Computed values

At the r²SCAN+rVV10 level, the point defect Zn_{Ag} (site 2 of 2) in MgAg2GeSe4 (#82) (1 in every 8 substituted) shows a theoretical largest energy gap near the Fermi level of 0.640 eV and a theoretical energy gap between occupied and unoccupied states of 0.000 eV.
At the MACE-MPA-0+D3(BJ) (machine-learned potential) level, HfSn2S6 (C2/m) shows a shear modulus (VRH average) of 25.34 GPa, a Young's modulus E in the Hill approximation of 64.20 GPa and a νH of 0.267.
At the optB86b-vdW level, the point defect C_{i}^0 in RhZn7 (#225) (zinc-rich, 32 atoms/cell) (remark: doubtful: it includes the strain energy of another functional's geometry) shows an E_form of 3.04 eV.
According to r²SCAN+SOC, Sc9Hf6AsN11 (Cm) has a DOS within ~0.4 eV of EF of 0.325 states/eV per atom.
At the PET-OMat-S (machine-learned potential) level, Rh5NiIn6 (P2/m) shows a minimum optical phonon frequency ω_min at the Γ point (imaginary modes negative) of 60.22 cm⁻¹.
According to rev-vdW-DF2, a (11-20) slab of InAuCuBi (#156) (film thickness 6.5 Å) has a vacuum work function of 4.62 eV.
At the r²SCAN+D3(BJ)-ATM+SOC level, the point defect V_{Pt}^0 in ZrPtSi2 (#11) (periodic cell with 32 atoms) shows a DOS within ~0.4 eV of EF of 0.275 states/eV per atom.
According to SG4, the point defect V_{Ag}^0 (site 2 of 5) in PtAg15 (#187) (platinum-rich, 32 atoms/cell) (remark: doubtful: it includes the strain energy of another functional's geometry) has an E_form of 0.90 eV.
According to optB88-vdW, Ge2BiSb3Te8 (#6) (remark: doubtful: it includes the strain energy of another functional's geometry) has a ΔEf of -0.13 eV/atom.
According to r2SCAN, willemite (Zn2SiO4) has a lattice parameter a of 13.94 Å and a length of lattice vector c of 9.288 Å. Experiment gives Zn2SiO4 (R-3) a = 13.949, c = 9.288 Å (diffraction).
At the LDA level, HfRuNiSi2 (#119) (remark: doubtful: it includes the strain energy of another functional's geometry) shows a ΔEf of -0.76 eV/atom.
At the HSE12s level, a (100) slab of Ag2HgGeTe4 (#121) (film thickness 12.7 Å) shows a theoretical lowest direct band-gap energy E_dir of 1.198 eV.
At the PBEsol+DMFT level, Fe substituting for Co (3-fold site) in CoAg (P-3m1) (25% Fe) shows a largest paramagnetic-state d-shell local moment at long times of 2.354 Bohr magnetons and a largest instantaneous d-electron local moment of 2.652 Bohr magnetons.
At the PBEsol level, Ta3Ag2 (#139) shows a minimum optical phonon frequency ω_min at the Γ point (imaginary modes negative) of 100.9 cm⁻¹.
At the r2SCAN level, the point defect Si_{Al} in Sr3Al2SnO9 (#164) (25% Si substitution) shows a lattice parameter a of 5.456 Å, a length of lattice vector c of 6.711 Å, an average distance from the dopant site to its 6 nearest neighbors of 1.810 Å and a volumetric strain based on volume per atom of -1.875 %.
According to PBEsol, the point defect Ga_{Zr} in rock-salt ZrC (1 in every 16 substituted) has an energy of substitution of 5.83 eV.
At the PET-OMAD-S+D3(BJ) (machine-learned potential) level, Ca2MnRe3O16 (#8) shows a S-wave velocity of the polycrystalline material of 1.753 km/s and a θD from elastic constants of 234.8 K.
According to LDA, the point defect O_{i}^0 in ordered Hg0.5Zn0.5Se (#115) (relative to the pure elements, supercell of 32 atoms) (remark: doubtful: it includes the strain energy of another functional's geometry) has an E_form of -0.10 eV.
At the r²SCAN+D3(BJ)+SOC level, BaAgBiSe3 (#11) shows a theoretical lowest direct band-gap energy E_dir of 0.620 eV.
At the optB88-vdW level, the point defect Bi_{Y} (12-fold site) in YSi3 (#139) (1 in every 8 substituted) shows a DOS within ~0.4 eV of EF of 0.393 states/eV per atom.
According to PBE0-1/3, a neutral Sn vacancy (site 1 of 2) in Mg3Sn2ZnO6 (Pm) (24-atom cell) (remark: doubtful) has a theoretical largest energy gap near the Fermi level of 2.626 eV.
At the PBEsol level, CuZnAs (#186) shows a theoretical Eg of 0.00 eV.
According to TM, the point defect Co_{Ir} in RuIr3 (#194) (1 in every 18 substituted) (remark: doubtful: it includes the strain energy of another functional's geometry) has an energy of substitution of 0.09 eV.
According to r²SCAN+SOC, CuIn2PSe2 (I-4m2) (remark: doubtful: the gap is so narrow that the bands may be crossed or inverted) has a theoretical lowest direct band-gap energy E_dir of 0.073 eV.